Calculated properties

compound & symmetry & case & theory & remark & result & experimental value \\
\hline
MgHf2C & P63/mmc & - & r2SCAN & - & intrinsic resistivity at 300 K 19.8 micro-ohm cm & - \\
MgCdSn2O6 & Pm & - & PBEsol & - & Hill shear modulus 36.88 GPa; Hill Young's modulus EH 99.35 GPa; highest Gamma-point phonon wavenumber of the calculated cell 669.9 1/cm; mixing energy relative to CdSnO3 and MgSnO3 in the P21/m structure 13.46 meV/atom; Poisson's ratio (Voigt–Reuss–Hill average) 0.347; longitudinal acoustic velocity (polycrystalline average) 5.333 km/s & - \\
Zn3Y & Pm-3m & - & PBEsol & without LO-TO splitting & top zone-centre optical mode 193 1/cm & - \\
Al2CuZr & P4/mmm & - & RPA@r²SCAN & - & formation energy per atom -0.44 eV/atom & - \\
CaCs2Cl2I2 & I4/mmm & uniaxial ε_[100] = +3%, ε⊥ = 0 & MACE-MPA-0 (machine-learned potential) & - & E(ε) − E(0) 3.504 meV/atom; applied uniaxial stress (σ > 0 for tension) 0.840 GPa & - \\
RuIr & R-3m & - & RPA@r²SCAN & - & formation energy per atom -0.04 eV/atom & - \\
Ga5P3As2 & Imm2 & - & GFN1-xTB (tight binding) & - & Hill shear modulus 35.41 GPa; Hill Young's modulus EH 89.68 GPa; Poisson's ratio (Voigt–Reuss–Hill average) 0.267; theoretical Vickers hardness (Hv, empirical model) 5.346 GPa; longitudinal acoustic velocity (polycrystalline average) 5.106 km/s; polycrystalline transverse sound velocity 2.881 km/s & - \\
ordered Zn0.5Cd0.5At2 & P2221 & +3.6% [010]/[001] shear strain & r²SCAN+D3(BJ) & - & E(ε) − E(0) 1.820 meV/atom; shear stress 0.388 GPa & - \\
Cu2Sc2Sr3O5Se2 & I4/mmm & - & MACE-MPA-0+D3(BJ) (machine-learned potential) & - & average volume per atom 15.7 Å³/atom & - \\
ordered Si0.5Ge0.125Sn0.375 & P2 & - & HSE06 & doubtful & theoretical minimum direct band gap 0.277 eV & - \\
aluminum niobate & Cmmm & uniaxial ε_[100] = +3%, ε⊥ = 0 & PBEsol & - & E(ε) − E(0) 15.61 meV/atom; applied uniaxial stress (σ > 0 for tension) 16.19 GPa & - \\
AuAgS & P21/m & ε_biax = +1% in the (100) plane & vdW-DF-cx & - & theoretical minimum direct band gap 0.247 eV & - \\
K2Fr2OCl2 & I4/mmm & - & HSE06 & - & formation energy per atom -1.58 eV/atom & - \\
Al8P3As4Sb & Pm & - & HSE06 & - & highest Gamma-point phonon wavenumber of the calculated cell 450.1 1/cm & - \\
Pb2CdSTe2 & P-3m1 & - & PET-OMat-S (machine-learned potential) & - & formation energy per atom -0.40 eV/atom & - \\
BiSc3SeTe5 & Cm & ε_biax = -1% in the (100) plane & r²SCAN+rVV10 & without LO-TO splitting & top zone-centre optical mode 264 1/cm & - \\
lithium hexafluorosilicate & P-31m & - & RPA@r²SCAN & - & formation energy per atom -3.31 eV/atom & Li2SiF6 (P321): formation enthalpy = -688.9 kcal/mol (298 K) \\
AlPtMo5Nb & Pmm2 & - & HSE12s+SOC & - & DOS within ~0.2 eV of EF 0.754 states/eV per atom & - \\
β-cristobalite aluminum phosphate & F-43m & - & PET-OMAD-S (machine-learned potential) & - & average volume per atom 17.8 Å³/atom & AlPO4 (P3121): volume = 12.89 Å³/atom (diffraction) \\
TiMnAlGa & I4/mmm & - & optB88-vdW & - & magnetic moment 0.58 μ_B/atom & - \\
Al2AgLiTe4 & I-4 & - & mBJ & - & hole conductivity effective mass (directional harmonic mean) 0.598 mₑ & - \\
PtRhMo2 & Pmmm & - & PET-OMAD-S (machine-learned potential) & - & average volume per atom 14.6 Å³/atom & - \\
Ca2Sr2AsS2Cl & Imm2 & - & PBEsol & - & polycrystalline transverse sound velocity 3.004 km/s; Debye characteristic temperature from elastic data 335.3 K & - \\
Ni2Pt7 & P-31m & 7.5 GPa & PBEsol & - & magnetic moment 0.34 μ_B/atom & - \\
alpha-quartz germanium dioxide & - & +3% equibiaxial strain in (0001), other strain components zero & HSE06 & - & theoretical minimum direct band gap 5.486 eV; E(ε) − E(0) 6.114 meV/atom; half-trace of the in-plane stress tensor (compression negative) 2.271 GPa & unstrained GeO2 (hexagonal, quartz type, P3121): band gap = 6.6 eV \\
Na2K2GeO4 & C2/m & - & SCAN & - & electron effective mass 0.36 mₑ & - \\
NiCuO2 & C2/m & +1% equibiaxial strain in (001), other strain components zero & r2SCAN & doubtful; without LO-TO splitting & top zone-centre optical mode 536 1/cm & - \\
CoMn3 & P63/mmc & - & r2SCAN & doubtful: a missing or small moment may come from starting with too little spin, or none & formation energy per atom 0.38 eV/atom & - \\
VCo & Pm-3m & - & WC & - & DOS within ~0.4 eV of EF 1.185 states/eV per atom; spin polarization around the Fermi energy 50.75 %; max. atomic spin moment ms 1.228 μB & - \\
HgCd2Mg2SeTe4 & Cm & - & PBEsol & without LO-TO splitting & top zone-centre optical mode 277 1/cm & - \\
Al6ZnCa & P4/mmm & - & HSE06 & - & DOS within ~0.2 eV of EF 0.223 states/eV per atom & - \\
1T-HfSe2 & P-3m1 & +1.5% shear strain between [1-100] and [0001] & HSE06+D3 & - & theoretical band gap Eg 1.13 eV & HfSe2 (P-3m1): band gap = 1.13 eV (n-type) \\